C2H6KNO4S2 (P21/c): calculated and measured properties

Volume
- calculated, r²SCAN+rVV10: 11.08 Å³/atom
- expt.: 11.51 Å³/atom (diffraction)